Computed values

crystal  space group  system  theory  result  observed
SnSi2Ge3  P3m1  neutral Si vacancy (site 2 of 2), 24-atom cell  GGA-PBE  average outward relaxation of the first-neighbor shell around the defect -0.163 Å; max. displacement of host atoms 0.374 Å  -
ordered Sn0.5Si0.5C  I-42d, no. 122  (110) surface plane, 10.1 Å thick layer  GGA-PBE  IP 5.12 eV  -
marcasite-type RuSb2  Pnnm  -  GGA-PBE  a 6.024 Å; b lattice parameter 6.748 Å; cell parameter along the c axis 3.226 Å  a = 5.951, b = 6.674, c = 3.179 Å (X-ray diffraction, on the paper's own axes)
MoSi2-type Hf2Cu  I4/mmm  (110) surface, 11.0 Å film  GGA-PBE  DOS near EF (about ±0.2 eV) 0.902 states/eV per atom  -